Simulation summary

Al₂Ti in P6₃/mmc, Mn incorporated on the Ti sublattice, 1 in 12 | rev-vdW-DF2 (remark: doubtful: it includes the strain energy of another functional's geometry) | substitution energy: 1.58 eV
Al₂Te₅ in C2/m, two-dimensional structure, 3 layers | rVV10 | electron affinity: 3.98 eV
TiMoPt2Al4 in Pmm2 | DFT (PBEsol) | density of states within about 0.4 eV of the Fermi level: 0.715 states/eV per atom
HfO₈SiTi₂ in Cmm2, (1 0 0) surface plane, 9.6 Å film | GW (G₀W₀@PBE) | theoretical smallest direct gap: 3.479 eV
CrFeRh14 in P4/mmm, neutral Fe-on-Rh antisite (site 2 of 5), 32-atom cell, from the pure elements | SevenNet-0 (machine-learned potential) | formation energy: -0.45 eV
Cd₆MgS₈Zn in Pm | PBE0 (remark: doubtful: it includes the strain energy of another functional's geometry) | energy of mixing from Cd3ZnS4 and Cd3MgS4 in the R3m structure: 0.079 meV/atom
gray As in R-3m | HSE06+D3(BJ) | theoretical band gap: 0.00 eV; vs observed: As (amorphous): band gap 1.18 eV (300 K)
RhSn₂ in I4/mcm | DFT (r2SCAN) | lattice constant a: 6.433 Å | lattice constant c: 5.712 Å; vs observed: a = 6.398, c = 5.643 Å (diffraction)
AlMo₃NbW in Cm | r²SCAN-L | density of states within about 0.4 eV of the Fermi level: 0.717 states/eV per atom
BaCdO₈SSe in P1 | DFT (PBEsol) | volume: 14.0 Å³/atom
Ge₄LuSc₃ in Cm | DFT (PBEsol) | longitudinal speed of sound in a polycrystal: 5.245 km/s | transverse speed of sound in a polycrystal: 3.088 km/s | elastic Debye temperature: 381.4 K
Ir₃Ru in P6₃/mmc, Co incorporated on the Ru sublattice, 1 in 6 | DFT (r2SCAN) | density of states within about 0.4 eV of the Fermi level: 1.045 states/eV per atom | spin polarisation near the Fermi level: -1.89 % | net spin moment of the cell: 3.034 μB | largest spin moment on one atom: 2.151 μB
BaCuSn in P4/nmm, (1 0 0) surface plane, 11.7 Å film | BEEF-vdW (remark: doubtful) | density of states within about 0.2 eV of the Fermi level: 0.572 states/eV per atom
MgLa2VO6 in R-3 | DFT (r2SCAN) | lattice constant a: 5.572 Å | lattice constant c: 13.26 Å
PdPt₄Ti₅ in P4/mmm, (1 1 0) surface plane, 7.9 Å film | PET-OMat-S (machine-learned potential) | surface energy: 1.94 J/m2
TeTi₂ in I4/mmm | PBEsol+DMFT | theoretical band gap: 0.00 eV
Cu₂S₃Zr, Se incorporated on the S sublattice (next to 2 Cu and 2 Zr) in a sheet, 1 in 18 | hybrid DFT (HSE06) | theoretical widest gap near the Fermi level: 1.494 eV | theoretical gap between filled and empty levels: 1.494 eV
HfFe5 in F-43m | PBEsol+DMFT | largest lasting moment of a d shell in the paramagnet: 2.504 μB | largest instantaneous moment of a d shell: 2.755 μB
PdS₂Se₄V₂ in C2/m, two-dimensional structure, 1 layer | r²SCAN+rVV10 | cleavage energy: 0.42 J/m2
MnScSi in P4/nmm, (1 0 0) surface plane, 7.5 Å film | hybrid DFT (HSE06) | theoretical band gap: 0.00 eV
F₈Ni₂Pt in C2/m, (0 0 1) surface plane, 12.5 Å film | DFT (PBEsol) (remark: not the ground state) | surface energy: 0.11 J/m2
NbPtRu₂ in P4/mmm, neutral Pt monovacancy, 32-atom cell, from the pure elements | r²SCAN+SOC (remark: doubtful: it includes the strain energy of another functional's geometry) | formation energy: 3.91 eV
In₅P₃S₃ in Pmm2 | TM (remark: doubtful: it includes the strain energy of another functional's geometry) | formation energy: -0.34 eV/atom
CdSe₃Zn₂ in I4̄m2, neutral native Cd interstitial, 30-atom cell, from the pure elements | PET-MAD-S 1.6 (machine-learned potential) | formation energy: 2.78 eV